First-principles data

compound & symmetry & case & theory & remark & result & measured \\
\hline
Ag$_{4}$RuTi$_{3}$ & P4/mmm & - & r2SCAN & - & formation energy -0.11 eV atom⁻¹ & - \\
Zn$_{2}$Cd$_{2}$CaTe$_{5}$ & R3m & - & PET-MAD-S 1.6 (machine-learned potential) & without LO-TO splitting & highest-frequency Γ mode without LO–TO splitting 233 cm^-1 & - \\
SnSi$_{5}$ & I$\bar{4}$m2 & P = 3 GPa & PBEsol & - & atomic volume 21.4 Å^3/atom & - \\
Ti$_{2}$ZrN$_{3}$ & P4/mmm & - & LDA & doubtful: it includes the strain energy of another functional's geometry & formation energy -2.09 eV atom⁻¹ & - \\
PdNi$_{2}$Cr & P4/mmm & - & MACE-MPA-0 (machine-learned potential) & - & shear modulus (VRH average) 96.62 GPa; polycrystalline Young's modulus (Hill) 243.7 GPa; elastic tensor component C$_{11}$ 267.6 GPa; elastic tensor component C$_{12}$ 124.7 GPa; elastic tensor component C$_{13}$ 126.5 GPa; elastic tensor component C$_{33}$ 241.7 GPa & - \\
PbRbSbBr$_{5}$Cl & P1 & - & HSE06 & - & formation energy -1.14 eV atom⁻¹ & - \\
SrSi2 & P63mc & - & HSE06 & doubtful: it includes the strain energy of another functional's geometry & formation energy -0.35 eV atom⁻¹ & SrSi2 (I41/amd): formation enthalpy -120.9 kJ/mol (298 K, Knudsen effusion mass spectrometry and weight loss) \\
RuNbTa$_{2}$ & P4/mmm & (100) in-plane biaxial strain of -1.5% & PET-OMAD-S (machine-learned potential) & - & atomic volume 16.1 Å^3/atom & - \\